AgBaIn2Ir (I4mm, #107) / PET-MAD-S 1.6 (machine-learned potential) / volume 25 Å³/atom
Ag2H6Li (P321, #150), biaxial ε∥ = -3%, (10-10) plane / DFT-LDA / volume 8 Å³/atom
Y2Bi2SbCl (P3m1) / PBE+D3(BJ) / volume 31 Å³/atom
NiAs-type IrSn (P63/mmc) / r²SCAN / volume 19 Å³/atom; vs experiment: volume = 19.05 Å³/atom (diffraction)
fct FePt / GGA-PBEsol / volume 13 Å³/atom; vs experiment: volume = 13.80 Å³/atom (diffraction)
CaCl2 (calcium chloride) (Fm-3m, #225) / GGA-PBE / volume 26 Å³/atom; vs experiment: CaCl2 (Pnnm): volume = 28.09 Å³/atom (diffraction)
KSn2Cl5 (I4/mcm) / GGA-PBE / volume 29 Å³/atom
half-Heusler HfPtSn / r²SCAN / volume 21 Å³/atom; vs experiment: volume = 20.94 Å³/atom (diffraction)